Simulation summary

N7Ti5VZr [#160] by r2SCAN → density of states N(E) averaged over approximately EF ± 0.4 eV 0.444 states/eV per atom
Hf2S4Se2Sn [#164] by r2SCAN+D3(BJ) → E_f -1.39 eV per atom
CrPt12 [#204] by HSE06 (remark: not the ground state; doubtful: it includes the strain energy of another functional's geometry) → E_f 0.01 eV per atom
Al3Cu5Ru4 [#156] by HISS+SOC → computed bandgap energy 0.00 eV
Fe3Hf4Pt [#47] by SevenNet-l3i5 (machine-learned potential) (remark: without LO-TO splitting) → highest-frequency Γ mode without LO–TO splitting 200 cm-1
Sc3Zr3MnSb2 [P-62m], at 2 GPa by r2SCAN → net magnetization 0.23 μB per atom
HfMgO6Pb2 [#216] by GAM → E_f -1.39 eV per atom
C28H30O2S2 [#2] by rVV10 (remark: without LO-TO splitting) → highest-frequency Γ mode without LO–TO splitting 3110 cm-1
Ga2Al6N4Sb3As [Cm] by mBEEF → density of states N(E) averaged over approximately EF ± 0.4 eV 0.204 states/eV per atom
octafluoronaphthalene (C10F8), at 1.5 GPa by r2SCAN+D3(BJ) → V/N 10.9 Å^3/atom; vs experiment: C10F8 (P21/c) at ambient pressure: volume 11.76 Å³/atom (100 K, diffraction)
B2Fe5Si [#140], +2.4% uniaxial strain along [100] by r2SCAN → net magnetization 1.42 μB per atom; vs experiment: unstrained B2Fe5Si (tetragonal Cr5B3 type, I4/mcm): saturation moment per atom 1.133 μB (ceramic, 5 K, SQUID magnetometry)
Cu2P2U [#164], +2.25% biaxial strain in the (10-10) plane, other dimensions held by HSE06 → net magnetization 0.40 μB per atom